First-principles data

Within DFT-r2SCAN, Mg3Pt2Au (P4/mmm) is found to have an electronic DOS in a window of about ±0.4 eV centered on the Fermi energy of 0.240 states/eV per atom.
Lu2ZrP3 (I4/mmm) was studied in rev-vdW-DF2, where its electronic DOS in a window of about ±0.4 eV centered on the Fermi energy equals 0.267 states/eV per atom.
Within r2SCAN+SOC, Cu2HgSnTe2Se2 (Fmm2) is found to have an electronic DOS in a window of about ±0.4 eV centered on the Fermi energy of 0.133 states/eV per atom and a ΔE_mix vs. I-42m Cu2HgSnTe4 and I-42m Cu2HgSnSe4 of 16.66 meV atom⁻¹.
AlB2-type tungsten diboride was studied in HISS, where its electronic DOS in a window of about ±0.4 eV centered on the Fermi energy equals 0.344 states/eV per atom.
HfNbWAl9 (Fmm2) was studied in DFT-PBEsol, where its electronic DOS in a window of about ±0.4 eV centered on the Fermi energy equals 0.226 states/eV per atom, its Hill-averaged shear modulus GH equals 104.5 GPa, its polycrystalline Young's modulus (Hill) equals 248.4 GPa, its ν (Hill average) equals 0.188, its polycrystalline P-wave velocity equals 6.646 km s⁻¹ and its polycrystalline transverse sound velocity equals 4.118 km s⁻¹.
CaCdSi (Cmcm) was studied in DFT-PBEsol, where its electronic DOS in a window of about ±0.4 eV centered on the Fermi energy equals 0.227 states/eV per atom and its highest Γ-point phonon frequency of the simulation cell equals 304.3 cm⁻¹.
Within rev-vdW-DF2, WTe3Se8 (R-3m) is found to have an electronic DOS in a window of about ±0.4 eV centered on the Fermi energy of 0.389 states/eV per atom.
La4Zr4Bi3Pb (I4mm) was studied in DFT-r2SCAN, where its electronic DOS in a window of about ±0.4 eV centered on the Fermi energy equals 0.948 states/eV per atom, its highest Γ-point phonon frequency of the simulation cell equals 195.5 cm⁻¹ and its ΔE_mix vs. P4/nmm LaZrBi and P4/nmm LaZrPb equals -2.141 meV atom⁻¹.
Within DFT-PBEsol, Sr3Ag2Zn2P4 (P-3m1) is found to have an electronic DOS in a window of about ±0.4 eV centered on the Fermi energy of 0.114 states/eV per atom, a Hill-averaged shear modulus GH of 39.53 GPa, a polycrystalline Young's modulus (Hill) of 98.91 GPa, an elastic tensor component C11 of 137.1 GPa, an elastic tensor component C12 of 50.74 GPa and an elastic tensor component C13 of 33.67 GPa.
Within rVV10, 1T-titanium(IV) sulfide is found to have an electronic DOS in a window of about ±0.4 eV centered on the Fermi energy of 0.253 states/eV per atom and a highest Γ-point phonon frequency of the simulation cell of 348.3 cm⁻¹.
Within r2SCAN+rVV10, Sn5Se6 (C2/m) is found to have an electronic DOS in a window of about ±0.4 eV centered on the Fermi energy of 0.382 states/eV per atom.
YPt3P (P4mm) was studied in DFT-r2SCAN, where its electronic DOS in a window of about ±0.4 eV centered on the Fermi energy equals 0.463 states/eV per atom.
Ba3FeNb2O9 (P-3m1) was studied in DFT-r2SCAN, where its electronic DOS in a window of about ±0.4 eV centered on the Fermi energy equals 0.130 states/eV per atom, its spin polarization ratio near the Fermi energy equals -97.98 %, its elastic tensor component C11 equals 197.9 GPa, its elastic tensor component C12 equals 121.6 GPa, its elastic tensor component C13 equals 116.5 GPa and its elastic tensor component C33 equals 271.2 GPa.
B1 zirconium monocarbide was studied in MS0, where its electronic DOS in a window of about ±0.4 eV centered on the Fermi energy equals 0.139 states/eV per atom.
Within r2SCAN+SOC, MnGa4 (Im-3m) ((001) biaxial strain, ε = +2%) is found to have an electronic DOS in a window of about ±0.4 eV centered on the Fermi energy of 0.258 states/eV per atom, a highest spin moment of any atom of 2.132 Bohr magnetons and a magnitude of the largest atomic orbital magnetic moment of 0.003 Bohr magnetons. In the lab, MnGa4 (Im-3m) shows an ordered moment of 0.8 μB (for Mn, at 1.5 K, by neutron powder diffraction, on a polycrystal).
Ba2Zn4Al2SiGe (Amm2) was studied in vdW-DF3-opt2, where its electronic DOS in a window of about ±0.4 eV centered on the Fermi energy equals 0.340 states/eV per atom and its ΔE_mix vs. I4mm BaZn2AlGe and I4mm BaZn2AlSi equals -1.035 meV atom⁻¹.
Within HLE17, HfV3S3Se5 (P3m1) (remark: doubtful) is found to have an electronic DOS in a window of about ±0.4 eV centered on the Fermi energy of 0.500 states/eV per atom, a spin polarization ratio near the Fermi energy of 27.10 % and a highest spin moment of any atom of 1.925 Bohr magnetons.
Within DFT-PBEsol, ZnCd5O6 (R32) is found to have an electronic DOS in a window of about ±0.4 eV centered on the Fermi energy of 0.210 states/eV per atom and a highest Γ-point phonon frequency of the simulation cell of 483.8 cm⁻¹.
Within LDA (VWN), NiAuSn4 (P4/mmm) is found to have an electronic DOS in a window of about ±0.4 eV centered on the Fermi energy of 0.474 states/eV per atom.
Ga2GeSb2Te7 (P-3m1) was studied in DFT (LDA), where its electronic DOS in a window of about ±0.4 eV centered on the Fermi energy equals 0.347 states/eV per atom.
Mo2IrRh (P4/mmm) was studied in optPBE-vdW, where its electronic DOS in a window of about ±0.4 eV centered on the Fermi energy equals 0.671 states/eV per atom and its ΔE_mix vs. P4/mmm MoIr and P4/mmm MoRh equals -6.267 meV atom⁻¹.
Ti3CoIr2Al6 (Cmmm) (at p = 10 GPa) was studied in rev-vdW-DF2, where its electronic DOS in a window of about ±0.4 eV centered on the Fermi energy equals 0.624 states/eV per atom.
Within DFT-r2SCAN, VAu3 (R-3m) is found to have an electronic DOS in a window of about ±0.4 eV centered on the Fermi energy of 0.796 states/eV per atom, a spin polarization ratio near the Fermi energy of 53.97 % and a highest spin moment of any atom of 2.828 Bohr magnetons.
Within mBEEF, TiMo5Al2C4 (P3m1) is found to have an electronic DOS in a window of about ±0.4 eV centered on the Fermi energy of 0.636 states/eV per atom.
Ta3AlC2 MAX phase (+1.5% uniaxial strain parallel to [1-100]) was studied in DFT-HSE06, where its electronic DOS in a window of about ±0.4 eV centered on the Fermi energy equals 0.134 states/eV per atom, its energy relative to the unstrained structure equals 4.011 meV atom⁻¹ and its σ_uniaxial (tensile > 0) equals 6.372 GPa.
Within SCAN+rVV10, BaAlAs2O8 (P-3m1) is found to have an electronic DOS in a window of about ±0.4 eV centered on the Fermi energy of 0.556 states/eV per atom.
Within MS-B86bl, Fe2RhAu (C2/m) is found to have an electronic DOS in a window of about ±0.4 eV centered on the Fermi energy of 0.716 states/eV per atom, a spin polarization ratio near the Fermi energy of -49.18 % and a highest spin moment of any atom of 3.146 Bohr magnetons.
Within DFT (LDA), PtGa (Pm-3m) is found to have an electronic DOS in a window of about ±0.4 eV centered on the Fermi energy of 0.434 states/eV per atom.
RhAu2Zn3 (P4/mmm) was studied in SOGGA, where its electronic DOS in a window of about ±0.4 eV centered on the Fermi energy equals 0.268 states/eV per atom.
Within HISS, TaNb2Au6In3 (Cmmm) is found to have an electronic DOS in a window of about ±0.4 eV centered on the Fermi energy of 0.317 states/eV per atom.
Within vdW-DF-cx, Ti4Mo4C3N (I4mm) is found to have an electronic DOS in a window of about ±0.4 eV centered on the Fermi energy of 0.377 states/eV per atom.
Within r2SCAN+SOC, CdPbSe2 (P4/mmm) is found to have an electronic DOS in a window of about ±0.4 eV centered on the Fermi energy of 0.156 states/eV per atom and a ΔE_mix vs. Fm-3m PbSe and Fm-3m CdSe of 60.51 meV atom⁻¹.